Q: What does DFT-PBEsol give for an oxygen-for-chlorine substitution (O(Cl)) in cubic Cs2LiInCl6 [Fm-3m] (8.33% O doping)?
A: The calculated width of the largest electronic gap close to E_F is 2.447 eV and the calculated E_gap (HOMO-LUMO) is 0.290 eV.

Experimentally, MgZnO2 (alloy, P63mc) has a band gap of 4.5 eV (film).
Q: What does DFT-PBEsol give for Cu substituting for Zn (site 3 of 3) in MgZnO2 [Cm] (16.7% Cu)?
A: The calculated width of the largest electronic gap close to E_F is 0.917 eV and the calculated E_gap (HOMO-LUMO) is 0.000 eV.

Task: estimate the DFT-PBE result for monoclinic PbHg2Zn3Se6 [Cm].
Answer: calculated width of the largest electronic gap close to E_F 0.995 eV and calculated E_gap (HOMO-LUMO) 0.995 eV

Task: estimate the PBE0@PBE result for rhombohedral In2AlGaO6 [R3].
Answer: calculated width of the largest electronic gap close to E_F 4.490 eV and calculated E_gap (HOMO-LUMO) 4.490 eV

As measured, undoped Nb2O5 (amorphous) has a band gap of 3.4 eV.
Q: What does DFT-r2SCAN give for Cl substituting for O (site 2 of 3) in Nb2O5 [Pbam] (1 in 20)?
A: The calculated width of the largest electronic gap close to E_F is 2.918 eV and the calculated E_gap (HOMO-LUMO) is 0.000 eV.

When WMoS2Se2 (alloy, P63/mmc) is measured, the optical gap is 1.74 eV (nanostructure, UV-Vis absorbance).
Q: What does r2SCAN+rVV10 give for a scandium-for-tungsten substitution (Sc(W)) in hexagonal WMoS2Se2 [P-6m2] (1 out of 4)?
A: The calculated width of the largest electronic gap close to E_F is 0.337 eV and the calculated E_gap (HOMO-LUMO) is 0.000 eV.

Q: What does revTPSS give for neutral cadmium on the magnesium site (Cd(Mg)) in trigonal MgCdZnO3 [P-3m1] (periodic cell with 48 atoms)?
A: The calculated width of the largest electronic gap close to E_F is 0.347 eV and the calculated E_gap (HOMO-LUMO) is 0.347 eV.

Q: What does mBJ give for a lead-for-indium substitution (Pb(In)) in rhombohedral InGa2AlO6 [R3] (1 out of 4)?
A: The calculated width of the largest electronic gap close to E_F is 1.764 eV and the calculated E_gap (HOMO-LUMO) is 0.637 eV.

Q: What does DFT-PBEsol give for a neutral lithium vacancy (V(Li)) in orthorhombic KNaLi2Te2 [Pmma] (periodic cell with 24 atoms)?
A: The calculated width of the largest electronic gap close to E_F is 2.030 eV and the calculated E_gap (HOMO-LUMO) is 0.000 eV.

Task: estimate the GFN1-xTB (tight binding) result for a chlorine-for-sulfur substitution (Cl(S)) in a sheet of TiSSe (1 out of 12).
Answer: calculated width of the largest electronic gap close to E_F 0.267 eV and calculated E_gap (HOMO-LUMO) 0.000 eV

Task: estimate the DFT-PBEsol result for Ta3VO10 [Amm2].
Answer: calculated width of the largest electronic gap close to E_F 1.907 eV and calculated E_gap (HOMO-LUMO) 1.907 eV

When WSe2 (P63/mmc) is measured, the band gap is 1.2 eV (2H, bulk, indirect).
Task: estimate the TPSS result for 2H-tungsten(IV) selenide.
Answer: calculated width of the largest electronic gap close to E_F 0.839 eV and calculated E_gap (HOMO-LUMO) 0.839 eV

Q: What does DFT (LDA) give for PbSiO3 [Pm-3m]?
A: The calculated width of the largest electronic gap close to E_F is 1.631 eV and the calculated E_gap (HOMO-LUMO) is 1.631 eV.

Q: What does DFT-PBE give for the neutral lithium interstitial (Li(i)) in rhombohedral ScBi2AlO6 [R3] (periodic cell with 40 atoms)?
A: The calculated width of the largest electronic gap close to E_F is 2.679 eV and the calculated E_gap (HOMO-LUMO) is 0.000 eV.

Task: estimate the HSE06@PBE result for a neutral oxygen self-interstitial (O(i)) in tetragonal ordered Hf0.5Zr0.5O2 [P-4m2] (periodic cell with 48 atoms).
Answer: calculated width of the largest electronic gap close to E_F 6.272 eV and calculated E_gap (HOMO-LUMO) 6.272 eV

Task: estimate the DFT-PBE result for a neutral indium vacancy (V(In)) (site 1 of 2) in orthorhombic In2ScN3 [Cmc21] (periodic cell with 24 atoms).
Answer: calculated width of the largest electronic gap close to E_F 0.432 eV and calculated E_gap (HOMO-LUMO) 0.110 eV

Q: What does DFT-PBE give for a lithium-for-sodium substitution (Li(Na)) in tetragonal Na2HgO2 [I4/mmm] (1 out of 10)?
A: The calculated width of the largest electronic gap close to E_F is 1.669 eV and the calculated E_gap (HOMO-LUMO) is 1.669 eV.

Task: estimate the PBEsol+D3(BJ)+U result for a copper-for-zinc substitution (Cu(Zn)) in cubic ordered Mg0.75Zn0.25O [Pm-3m] (1 out of 4).
Answer: calculated width of the largest electronic gap close to E_F 1.788 eV and calculated E_gap (HOMO-LUMO) 0.000 eV

Q: What does DFT-HSE06 give for a carbon-for-nitrogen substitution (C(N)) (site 4 of 4) in monoclinic GeSi2N4 [Cc] (1 out of 16) (remark: doubtful)?
A: The calculated width of the largest electronic gap close to E_F is 2.390 eV.

Q: What does r2SCANh give for neutral tin on the germanium site (Sn(Ge)) (site 1 of 2) in orthorhombic ordered Sn0.25Ge0.75O2 [Cmmm] (periodic cell with 24 atoms)?
A: The calculated width of the largest electronic gap close to E_F is 3.137 eV and the calculated E_gap (HOMO-LUMO) is 3.137 eV.

Q: What does DFT-r2SCAN give for a sheet of MgCdI4?
A: The calculated width of the largest electronic gap close to E_F is 2.840 eV and the calculated E_gap (HOMO-LUMO) is 2.840 eV.

Task: estimate the DFT-PBE result for BiPO5 [Cc].
Answer: calculated width of the largest electronic gap close to E_F 2.194 eV and calculated E_gap (HOMO-LUMO) 2.194 eV

Q: What does mBJ give for a tin-for-zirconium substitution (Sn(Zr)) (site 1 of 2) in orthorhombic ordered Hf0.25Zr0.75O2 [Amm2] (1 out of 6)?
A: The calculated width of the largest electronic gap close to E_F is 5.130 eV and the calculated E_gap (HOMO-LUMO) is 5.130 eV.

Task: estimate the HSE06@PBE result for a germanium-for-gallium substitution (Ge(Ga)) in orthorhombic BaLaGaO4 [P212121] (1 out of 4).
Answer: calculated width of the largest electronic gap close to E_F 2.720 eV, calculated E_gap (HOMO-LUMO) 1.233 eV, cell spin magnetic moment 1 μ_B and maximum site-projected spin moment 0.145 μ_B